Calculated properties

[r2SCAN meta-GGA] trigonal Li13Sn5 (P-3m1), uniaxial strain ∥ [1-100]: -0.8%: density of states N(E) averaged over approximately E_F ± 0.4 eV = 0.176 states/eV per atom, strain-induced change in total energy = 0.256 meV/atom, uniaxial stress (tension positive) = -0.535 GPa
[GGA-PBEsol] cubic zinc telluride (F-43m): ρ = 5.745 g cm⁻³, average nearest-neighbour interatomic distance = 2.626 Å, a = 6.065 Å, mean bond length between the Zn site and its 4 nearest neighbours = 2.626 Å; vs experimental value: density 5.64 g/cm³ (300 K), a = 6.101 Å
[r2SCAN meta-GGA] cubic LiMn3Fe4O12 (Im-3): calculated band gap on the k-point mesh, which may exceed the true gap (0 if below 0.1 eV) = 0.00 eV
[PBE+D3(BJ)] tetragonal Al3NAs2 (I-4m2): average volume per atom = 17.9 Å³ per atom
[PBE+D3(BJ)] trigonal HfSSe (P3m1): formation energy from the elements = -1.52 eV/atom
[PBE+D3(BJ)] hexagonal WSSe (P-6m2): average volume per atom = 18.6 Å³ per atom
[GGA-PBE] YPdGe (F-43m): average volume per atom = 22.2 Å³ per atom
[GGA-PBE] LiNbS3 (R3c) (remark: doubtful): static k value = 62.2
[Stillinger-Weber (force field)] trigonal ordered Hg0.5Cd0.5Se (P3m1), at 4 gigapascals: minimum optical phonon frequency ω_min at the Γ point (imaginary modes negative) = 59.78 cm-1
[SevenNet-l3i5 (machine-learned potential)] cubic PdCuPtSn (F-43m): elastic stiffness c11 = 113.5 GPa, elastic stiffness c12 = 157.3 GPa, elastic stiffness c44 = 48.57 GPa
[GGA-PBEsol] rhombohedral ordered CuSn0.5Ge0.5O3 (R3): average volume per atom = 10.3 Å³ per atom
[PET-OMat-S (machine-learned potential)] monoclinic ordered Mg0.75Zn0.25O (C2/m), biaxially strained by +1% in the (001) plane: minimum optical phonon frequency ω_min at the Γ point (imaginary modes negative) = 132.2 cm-1
[GGA-PBEsol] matlockite-type SrFCl (P4/nmm), biaxially strained by +1.2% in the (001) plane (remark: without LO-TO splitting): highest Γ-point phonon frequency = 306 cm-1
[GGA-PBEsol] tetragonal Zn2Mn3O5 (I4/mmm), at the lattice parameters of Cd2Mn3O5: density of states N(E) averaged over approximately E_F ± 0.2 eV = 0.172 states/eV per atom, spin polarization near E_F = 74.42 %, highest spin moment of any atom = 4.465 Bohr magnetons
[GGA-PBE] GeSb2Se2Te2, 2D sheet, biaxial in-plane strain ε = -1.5% (remark: doubtful): VBM depth below vacuum = 5.56 eV
[AM05] PtPdSe2S2, 2D sheet, biaxial in-plane strain ε = -0.8%: E_vac − E_CBM = 4.21 eV
[GGA-PBE] hexagonal NaAuHg (P-6m2): density of states N(E) averaged over approximately E_F ± 0.2 eV = 0.294 states/eV per atom, mean carrier speed at the Fermi energy = 9.693 10⁵ m/s, Hill-averaged shear modulus G_H = 9.48 GPa, aggregate Young's modulus Y (VRH) = 25.66 GPa, elastic stiffness c11 = 74.38 GPa, elastic stiffness c12 = 53.07 GPa
[GGA-PBE] 3R-calcium disilicide (R-3m): density of states N(E) averaged over approximately E_F ± 0.2 eV = 0.235 states/eV per atom, mean carrier speed at the Fermi energy = 4.038 10⁵ m/s
[r2SCAN meta-GGA] tetragonal diiron arsenide (P4/nmm): magnetization M = 1.72 Bohr magnetons per atom
[r2SCAN meta-GGA] cubic ordered Mg0.5Zn0.5 (Pm-3m), at 2.5 gigapascals: calculated E_g = 0.00 eV; vs experimental value: Mg0.5Zn0.5 (oP4 (AuCd type), Pmma) at ambient pressure: band gap 0 eV (a metal, no gap)
[EAM (force field)] rhombohedral Ta2WCo9 (R3m): Hill-averaged shear modulus G_H = 47.89 GPa, aggregate Young's modulus Y (VRH) = 133.6 GPa, elastic stiffness c11 = 285.3 GPa, elastic stiffness c12 = 225.7 GPa, elastic stiffness c13 = 139.0 GPa, elastic stiffness c33 = 336.0 GPa
[GGA-PBEsol] double perovskite Ba2CoMoO6, biaxially strained by -1% in the (001) plane: average volume per atom = 12.7 Å³ per atom; vs experimental value: unstrained Ba2CoMoO6 (Fm-3m): volume 13.22 Å³/atom (diffraction)
[GGA-PBEsol] rhombohedral Ta2RuNiSi2 (R-3m): average volume per atom = 16.2 Å³ per atom
[DFT-LDA] trigonal lanthanum scandate (P3m1): average electron effective mass = 1.01 mₑ